| Compound | Space group | Case | Functional | Remark | Highest optical phonon frequency at Γ [cm⁻¹] | observed |
|---|---|---|---|---|---|---|
| Mg2ZrO4 | Imma | - | rigid-ion Morse (force field) | without LO-TO splitting | 808 | - |
| RuWCN | I41md | - | PET-OMat-S (machine-learned potential) | without LO-TO splitting | 628 | - |
| BiSbAlS4Cl | Cm | on the lattice of BiSbAlS4Br | rVV10 | without LO-TO splitting | 327 | - |
| AuAl | Pm-3m | same cell size and shape as PdAl | optB88-vdW | without LO-TO splitting | 214 | - |
| FeCr2S4 | C2/m | at p = 3 GPa | PET-OMat-S (machine-learned potential) | without LO-TO splitting | 411 | FeCr2S4 (cubic spinel, Fd-3m) at ambient pressure: highest zone-centre phonon = 380 cm⁻¹ (single crystal, FIR reflectivity) |
| IrPt | P4/nmm | - | DFT-PBEsol | without LO-TO splitting | 210 | - |
| CdGaSbTe | R3m | - | DFT-r2SCAN | without LO-TO splitting | 206 | - |
| Pt2B | P63/mmc | +1.12% shear deformation between [0001] and [11-20] | DFT-r2SCAN | without LO-TO splitting | 517 | - |